First-principles data

sodium orthogermanate in P4̄3m, no. 215 was studied in PBEsol, where its net spin moment equals 0.00 μB per atom.

Measurements on MgAl2H8 (P-3m1) find a density of 1.1 g/cm³. magnesium tetrahydroaluminate in Immm, no. 71 was studied in r²SCAN, where its mass per unit volume equals 1.39 g/cc, its decomposition energy ΔE_d (compound minus competing phases) equals 26 meV/atom and its energy of cohesion equals 2.60 eV per atom.

ZnNi₂Fe₂B₄ in Immm, no. 71 was studied in r²SCAN, where its modulus of rigidity equals 122 GPa and its tensile modulus equals 308 GPa.

Within HSE06, BaLa2O4 in I-42d is found to have a calculated minimum vertical gap between the valence and conduction bands of 5.00 eV.

KNi3P2 in C2/m was studied in r²SCAN, where its net spin moment equals 0.00 μB per atom.

HT-copper cyanide was studied in HSE06, on the structure from r²SCAN, where its electronic contribution to the relative permittivity at the HSE06 level equals 3.28.

Mn₂Ba₅O₉ in Imm2, no. 44 was studied in r²SCAN+U, where its V/N equals 16.1 Å³/atom.

Within r²SCAN, CoReSi in Imma, no. 74 is found to have a modulus of rigidity of 186 GPa and a tensile modulus of 468 GPa.

Within HSE06, IrTeBr in R3m, no. 160 is found to have a calculated minimum vertical gap between the valence and conduction bands of 2.36 eV.

In experiments on GdTaO4 (P2/c), the volume is 12.61 Å³/atom (diffraction). Within r²SCAN, GdTaO4 in P2/c is found to have a V/N of 12.6 Å³/atom.

Cs2NiSb2 in Cmcm was studied in r²SCAN, where its r2SCAN electronic dielectric constant equals 8.31.

Within r²SCAN, CeMnSbO in P4/nmm is found to have a calculated minimum vertical gap between the valence and conduction bands of 0.35 eV.

Experiment gives TiO2 (P42/mnm) a volume of 10.41 Å³/atom (diffraction). Within PBE, titanium(IV) oxide in Pnma, no. 62 is found to have a V/N of 17.0 Å³/atom.

SnZnYb₂LiSb in P3m1, no. 156 (spin polarisation off) was studied in r²SCAN, where its modulus of rigidity equals 36 GPa and its tensile modulus equals 88 GPa.

Within r²SCANh, HgBaO₂ in R3̄m, no. 166 is found to have a calculated bandgap of 3.75 eV.

Within r²SCAN, Al₃Cu₂(101̄0) surface in P3̄m1, no. 164 is found to have an electron work function of 4.51 eV.

Within r²SCAN, ThMnN₂ in P4/mmm, no. 123 is found to have a net spin moment of 0.00 μB per atom.

lithium beryllium phosphate in I4̄, no. 82 was studied in r²SCAN0, where its calculated bandgap equals 9.93 eV.

Cs5CuO2Se in P4/mmm was studied in HSE06, where its calculated bandgap equals 2.08 eV.

Within r²SCAN+rVV10, SrEuC₂O₆ in R3m, no. 160 is found to have an E_form of -2.45 eV per atom.

Within r²SCAN, SnTlSrNa in F4̄3m, no. 216 is found to have a B_0 of 29 GPa.

Within r²SCAN, SrP₂N₄ in Imm2, no. 44 is found to have an E_form of -1.03 eV per atom.

Within HSEsol, InBaNaP₂ in I4̄m2, no. 119 is found to have a calculated bandgap of 0.93 eV.

Li₅NS in P4/mmm, no. 123 was studied in HSE06, where its calculated minimum vertical gap between the valence and conduction bands equals 3.73 eV.